DFT results

With LDA, we obtain for CaCeCuO4 (calcium cerium copper oxide) (Aem2) (ε_biax = +1% in the (001) plane) a distance from Ca to its farthest first-shell neighbor of 2.665 Å and a strain along the (001) plane normal of -0.919 %.
With MS2, we obtain for AgH4AsO4 (P2/m) a calculated electronic band gap of 0.99 eV.
With HSE06@PBE, we obtain for W3MoO12 (tungsten molybdenum oxide) (P4) a calculated electronic band gap of 2.35 eV.
With PBEsol, we obtain for GeSi2O6 (C2) (ε_biax = -0.8% in the (001) plane) a distance from Ge to its farthest first-shell neighbor of 1.743 Å and a strain along the (001) plane normal of 0.280 %.
With PBE, we obtain for Gd2EuO3 (Imm2) an E_form of -2.71 eV atom⁻¹.
With r²SCAN, we obtain for Pb3Hf2SnO9 (Pm) (remark: doubtful) an electron band mass of 0.36 m₀.
Calculations on intermetallic ErSmTi2Fe22 (Cm) with PBE yield an atomic volume of 13.0 Å³ per atom.
With LDA, we obtain for WSnSe4 (P-6m2) an atomic volume of 22.3 Å³ per atom.
In experiments on V2O5 (Pmmn), the volume is 12.65 Å³/atom (diffraction). Calculations on delta-V2O5 (C2/c) with PBE yield an atomic volume of 10.7 Å³ per atom.
With MACE-MPA-0 (machine-learned potential), we obtain for TiNbNO3 (P21) (remark: without LO-TO splitting) an ω_max(Γ) of 709 cm^-1.
With PW91, we obtain for a freestanding sheet of GaSe (gallium selenide) (uniaxial Δa/a0 = +0.5%, with a the shortest lattice vector) a calculated electronic band gap of 1.76 eV.
Calculations on Hg2SeTe (R3m) (at a pressure of 1.5 GPa) with MACE-MPA-0 (machine-learned potential) yield an atomic volume of 32.9 Å³ per atom.